First-principles data

crystal	space group	case	theory	remark	atomic volume [Å³/atom]	measured
Cs2TaVS6	Fm-3m	-	PET-OMAD-S (machine-learned potential)	-	21.6	-
ordered In0.25Ga0.75Te0.25Se0.75	P3m1	-	r²SCAN+D3(BJ)-ATM	-	27.4	-
Ni9Pt2Pd	P4/mmm	-	EAM (force field)	-	11.6	-
Ga2NAs	F-43m	-	DFT-PBEsol	-	17.0	-
KBeGdF6	P21/m	-	PBE+U	-	14.3	-
LiAlO2 (lithium aluminum oxide)	P41212	biaxially strained by +1.6% in the (001) plane	DFT-PBE	-	11.1	unstrained LiAlO2 (P41212): volume 10.43 Å³/atom (345 K, diffraction)
ordered Ge0.75Si0.25	R3m	biaxially strained by -1.2% in the (11-20) plane	GFN1-xTB (tight binding)	-	23.4	-
TiNi (nitinol)	P4/nmm	biaxially strained by +2% in the (001) plane	optB86b-vdW	-	13.7	unstrained TiNi (P21/m): volume 13.68 Å³/atom (diffraction)
WGeSi	I4mm	-	SevenNet-0 (machine-learned potential)	-	14.5	-
Cs6Cr2O5	Cm	+0.5% uniaxial strain along [100]	DFT-PBE	-	27.2	-
Sn2GeTe3	P-3m1	under uniaxial strain of +1.6% in the [1-100] direction	PET-OMat-S (machine-learned potential)	-	31.0	-
SiGe	P63/mmc	-	DFT-PBEsol	-	17.7	-
Co2CuAl3	C2/m	biaxially strained by -2.4% in the (001) plane	DFT-PBE	-	12.4	-
Ge2Sb2Te5	Cm	-	DFT-PBE	-	32.2	-
TiSiN2O	Cc	biaxially strained by -1.2% in the (001) plane	MACE-MPA-0+D3(BJ) (machine-learned potential)	doubtful: it relaxed to a cell whose proportions differ from the given one's by over 8%	13.1	-
YBi2O4Cl	P4/mmm	-	PBE+U	-	17.2	volume 16.46 Å³/atom (diffraction)
CuAlF4	Cmmm	pressurized to 2 GPa	SevenNet-l3i5+D3(BJ) (machine-learned potential)	-	11.4	-
Al3PAs2	I-4m2	-	RPBE	-	23.1	-
Cs6OCl4	R-3c	under uniaxial strain of +0.8% in the [11-20] direction	DFT-PBEsol	-	37.5	unstrained Cs6OCl4 (R-3c): volume 38.18 Å³/atom (diffraction)
Ba2SnTiO6	Fm-3m	-	DFT-PBEsol	-	13.3	-
ordered Ta0.5Nb0.5N	P3m1	pressurized to 5 GPa	PET-OMat-S (machine-learned potential)	-	13.1	-
anatase-type SnO2	I41/amd	-1.2% biaxial strain in the (001) plane	DFT-r2SCAN	-	13.5	unstrained SnO2 (P42/mnm): volume 11.92 Å³/atom (diffraction)
Zr3CN2	I4/mmm	-	DFT-PBEsol	-	12.1	-
SnZnS2	P4/mmm	-	vdW-DF-C09	-	20.2	-